Simulation summary

1T-ZrSe2 [P-3m1] / DFT (LDA) (remark: without LO-TO splitting) / highest optical phonon frequency at Γ 251 cm^-1
cubic CrSi [P2_13] / r²SCAN+D4 / spin moment per Cr atom 1.95 Bohr magnetons
orthorhombic GdFeO3 [Pnma] / optB86b-vdW / calculated energy band gap 0.54 eV; vs measured: band gap 2.18 eV (powder, UV-vis diffuse reflectance)
rhombohedral Na2Mg(CO3)2 [R-3] / DFT-HSE06 / cell volume per atom 10.5 Å³/atom; vs measured: volume 10.54 Å³/atom (diffraction)
cubic Ni3Si [Pm-3m] / revPBE / bulk modulus B0 203 GPa
cubic perovskite KMnF3 / SCAN / a 4.169 angstrom; vs measured: a = 4.19 Å
monoclinic YCd4O(BO3)3 [Cm] / BEEF-vdW / formation energy per atom -2.05 eV per atom
tetragonal WSi2 [I4/mmm] / r²SCAN+D4 / a 3.202 angstrom / c 7.786 angstrom; vs measured: a = 3.211 Å (tetragonal)
monoclinic KBaB5O9 [P2_1/c] / rev-vdW-DF2 / a 6.703 angstrom / b 14.497 angstrom / c 8.412 angstrom / beta 104.67 °
monoclinic Pb3BiV3O12 [Cc] / DFT-HSE06 / cell volume per atom 16.9 Å³/atom
ZrAu2 [I4/mmm] / DFT-r2SCAN / formation energy per atom -0.64 eV per atom
body-centered cubic Mo / B3LYP / elastic stiffness coefficient c33 481 GPa / elastic stiffness coefficient c44 95.6 GPa / elastic stiffness coefficient c66 95.6 GPa; vs measured: C44 110 GPa (bcc, single crystal, 298 K)
Pb5S2I6 [C2/m], on the r2SCAN+rVV10 structure / HSE06 with spin-orbit coupling / calculated direct gap Eg^dir 1.98 eV; vs measured: optical gap 2.0 eV (approximate value, reflection spectra)
trigonal SrGe2 [P-3m1] / rVV10 / formation energy per atom -0.52 eV per atom
tetragonal YbPO4 [I4_1/amd] / optB86b-vdW / a 6.858 angstrom / c 6.028 angstrom; vs measured: a = 6.809, c = 5.964 Å (xenotime)
tetragonal BaLa2ZnO5 [I4/mcm] / DFT-PBEsol / a 6.837 angstrom / c 11.515 angstrom; vs measured: a = 6.91, c = 11.598 Å (tetragonal, x-ray powder Rietveld refinement)